DFT results

monoclinic Pb6S3Se2Te (P2/m, no. 10); PBE0 (remark: doubtful: the step to a band edge, which was taken from another method's bands, may not hold here); calculated minimum direct band gap: 1.103 eV
HgZnSe2 (P63mc); r2SCAN+D3(BJ); volume per atom: 25.5 Å³ per atom
C11b AlCr2 (I4/mmm, no. 139); SevenNet-l3i5 (machine-learned potential); minimum optical phonon frequency ω_min at the Γ point (imaginary modes negative): 149.8 cm^-1
trigonal Mo2SeTe3 (P3m1, no. 156); PBE+D3(BJ); volume per atom: 23.0 Å³ per atom
RbNaCuBr4 (I-4m2); DFT (PBEsol); ρ: 3.296 g/cm³; average nearest-neighbor distance: 2.616 Å; a-axis length: 7.442 Å; length of lattice vector c: 8.946 Å; average nearest-neighbor distance at the 4-coordinate Na site: 2.864 Å
tetragonal Zn4RbAs3 (P4/mmm, no. 123), +1.6% [110] uniaxial strain; TPSS; volume per atom: 22.1 Å³ per atom; vs observed: unstrained Zn4RbAs3 (P4/mmm): volume = 22.52 Å³/atom (200 K, diffraction)
rhombohedral Zn5Ge (R32, no. 155), +1.5% (0001) biaxial strain; DFT (PBE); a-axis length: 4.559 Å; length of lattice vector c: 17.04 Å; ρ: 6.487 g/cm³; average nearest-neighbor distance: 2.649 Å; smallest first-neighbour distance of germanium: 2.693 Å; distance from germanium to the furthest atom in its first coordination sphere: 2.693 Å
tetragonal VGaCu2Se4 (I-4, no. 82); HSEsol; maximum local spin moment: 1.807 μ_B
TaMoS2Se2 (P3m1), -1.5% biaxial strain in the (0001) plane; DFT-LDA; DOS near EF (about ±0.2 eV): 0.432 states/eV per atom
Mg2ScVO6 (Cc); r2SCAN+rVV10; calculated minimum direct band gap: 2.528 eV
trigonal Nb2Zr4C3N3 (P-3m1, no. 164), P-3m1-ordered, unlike-pair fraction 17%; DFT (PBEsol); ρ: 7.406 g/cm³; average nearest-neighbor distance: 2.262 Å; a-axis length: 3.217 Å; length of lattice vector c: 15.73 Å
ZrSnTe4, ultrathin sheet, under an in-plane biaxial strain of +2%; DFT (PBE); calculated bandgap energy: 0.00 eV